Computed values

With r²SCAN+rVV10, we obtain for OsSbS (P2_1/c) a density of 10.30 g/cm³, an energy above competing phases of -51 meV/atom and a cohesive energy of 5.17 eV/atom. Measurements on OsSbS (P21/c) find a density of 10.35 g/cm³ (arsenopyrite type, 298 K, X-ray density).
Calculations on ZnMnSn2O6 (R3) with r²SCAN+U yield a density of 6.41 g/cm³ and an energy above competing phases of 33 meV/atom.
With r²SCAN+rVV10, we obtain for magnesium metaborate (C2/c) a net magnetic moment of 0.00 μB/atom.
With Meep, on r²SCAN+rVV10 with the gap of HSE06, we obtain for CuMgInTe3 (Cm) a wire-grid extinction ratio at 365 nm of 12.0 dB and a wire-grid transmittance at 365 nm of 77 %.
Calculations on Hg2ZnS3 (Cmc21) with a model fitted to full electron-phonon transport (PBEsol, on bands fitted to HSE06's) yield a peak power factor with electrons of 5.8 μW/(cm K²).
Calculations on La3AlO6 (Cmc2_1) with r²SCAN+rVV10 (remark: without LO-TO splitting) yield a highest zone-center phonon frequency of 723 cm-1.
With a calculation of effective masses (r²SCAN on HSE06+D3's structure, without spin-orbit coupling), we obtain for Dy2GeI2 (R-3m) an electron mass in the lightest direction of 0.21 mₑ, an electron mass in the heaviest direction of 9.70 mₑ, a density-of-states mass of the electrons of 1.73 mₑ, an electrons' distance to the next band at their edge of 2.57 eV, an electrons' least distance to the next band, among the states near their edge of 2.48 eV and a distance from the electrons' edge to the other spin's of 0.00 eV.
Calculations on TlSe-type thallium indium ditelluride with r2SCAN yield a density of 6.99 g/cm³, an energy above competing phases of -72 meV/atom and a cohesive energy of 2.75 eV/atom.
Calculations on LiFeSiO4 (Pna2_1) with r2SCAN yield a density of 2.22 g/cm³, an energy above competing phases of 83 meV/atom and a cohesive energy of 5.53 eV/atom.
With derived from AMSET without the carriers' screening of phonons (r²SCAN's bands fitted to HSE06's, with spin-orbit coupling), and from the phonons' Boltzmann equation (r²SCAN+rVV10), we obtain for Sc2SeS2 (Fddd) (temperature: 600, bands: hse06, carriers: electrons, doping: 19) a peak figure of merit with electrons at 600 K for the lattice scaled from 300 K of 0.204.
With r²SCAN+rVV10, we obtain for Sc2BiSe (P-6m2) a bulk modulus of 73 GPa.
Calculations on NaSrAs (P-62m) with HSE06 yield a calculated band gap of 1.61 eV.
Calculations on Ga4GeSb2Se (I-42m) with r²SCAN+rVV10 yield a lattice thermal conductivity in its best direction at 300 K by the Boltzmann equation in r2SCAN of 10.08 W/(m K).
With r2SCAN, we obtain for Zr2CuAl5 (Pbam) a density of 4.77 g/cm³, an energy above competing phases of 1 meV/atom, a cohesive energy of 4.68 eV/atom and a states at Fermi level of 0.26 per eV per atom.
Calculations on AgAl8 (P-3m1) with r2SCAN yield a formation energy of 0.00 eV/atom.
Calculations on Pm3Nb2N6 (I4/mmm) with r2SCAN yield a density of 7.37 g/cm³, an energy above competing phases of -12 meV/atom and a states at Fermi level of 0.13 per eV per atom.
Calculations on Hf2NbMn8Al (P3m1) with r2SCAN yield a net magnetic moment of 0.00 μB/atom.
Calculations on zinc-blende indium antimonide with r2SCAN yield a shear modulus of 22 GPa and a Young's modulus of 58 GPa. In experiments on it, the shear modulus is 22.1 GPa (isotropic average of measured elastic constants) and the Young's modulus is 61.9 GPa (zincblende, isotropic polycrystal average).
With r2SCAN, we obtain for Ag8Al (P-31m) (spin-orbit: if heavy) a resistivity at 300 K of a square wire 8 nm wide in r2SCAN, with any correction for spin-orbit coupling of 14.3 μΩ cm.
With HSE06, we obtain for alpha-lanthanum sulfide a lattice thermal conductivity in its best direction at 300 K by the Boltzmann equation in HSE06 of 3.40 W/(m K).
With r2SCAN, we obtain for the (10-11) surface of YNbN2 (P6_3/mmc) a work function of 3.09 eV.
Calculations on Gd3Sb5O12 (I-43m) with r2SCAN yield a density of 6.55 g/cm³, an energy above competing phases of -43 meV/atom and a cohesive energy of 5.31 eV/atom.
With r²SCAN+rVV10, we obtain for the (11-23) surface of huntite-type yttrium gallium borate a surface energy of 1.37 J/m2.
Calculations on Ca4Al2Si2O11 (C2) with r2SCAN yield a shear modulus of 89 GPa and a Young's modulus of 223 GPa.